Simulation summary

| Formula | Symmetry | Case | measured | Functional | Remark | Result |
|---|---|---|---|---|---|---|
| GeHfO3 | Pm-3m | 3 GPa | - | MACE-MPA-0 (machine-learned potential) | - | volume 13.6 Å³ per atom |
| CoCu | I41/amd | - | - | EAM (force field) | - | compression modulus 145 GPa |
| CaFe2PAs | I4mm | uniaxial [100] strain of -2% | - | MACE-MPA-0 (machine-learned potential) | - | energy relative to the unstrained structure 3.351 meV atom⁻¹; applied uniaxial stress (σ > 0 for tension) -3.411 GPa |
| KYSn2O6 | P4/mmm | - | - | HSE06@PBE | - | calculated minimum direct energy gap 3.511 eV |
| O3-NaRhO2 | - | biaxial ε_∥ = -3%, (0001) plane | unstrained NaRhO2 (R-3m): band gap 1.8 eV (298 K, UV-vis diffuse reflectance) | HSE06@PBE | - | calculated minimum direct energy gap 3.208 eV |
| Ga3AlN3P | P3m1 | - | - | GGA-PBEsol | - | density of states N(E) averaged over approximately E_F ± 0.4 eV 0.064 states/eV per atom |
| Ti3Co3GeSi2 | P-6 | - | - | GGA-PBEsol | - | formation energy per atom -0.81 eV per atom |
| ordered Mg0.5Zn0.5Se | P3m1 | biaxially strained by +1.6% in the (0001) plane, cell otherwise fixed | - | PBEsol+D3(BJ) | without LO-TO splitting | highest Γ-point phonon frequency 300 cm-1 |
| GeSe | - | isolated sheet | - | HSE03 | - | VBM depth below vacuum 4.42 eV |
| Hf2VNbO8 | Pmm2 | - | - | PET-OMat-S (machine-learned potential) | - | lowest zone-centre optic mode frequency (negative when imaginary) -125.6 cm-1 |
| SnZnO2 | P21/m | - | - | PBE+D3(BJ) | - | calculated minimum direct energy gap 1.512 eV |
| HfSSe | P3m1 | +6.75% shear deformation between [1-100] and [0001] | - | HSE | - | calculated band gap E_g 1.19 eV |
| ordered Mg0.25Hg0.5Zn0.25O | Pmmm | - | - | r²SCAN | - | density of states N(E) averaged over approximately E_F ± 0.2 eV 0.122 states/eV per atom |
| Mo2Cu | P-3m1 | on the lattice of Co2Cu | - | GGA-PBE | - | density of states N(E) averaged over approximately E_F ± 0.4 eV 0.771 states/eV per atom |
| Sc2In3AlN6 | Cm | -2.4% biaxial strain in the (001) plane | - | GGA-PBE | - | longest Sc bond length in the first coordination shell 2.341 angstrom; lattice strain perpendicular to the (001) planes 2.586 % |
| Tm2Mn3Ni9P7 | P-6 | - | - | GGA-PBE | - | formation energy per atom -0.74 eV per atom |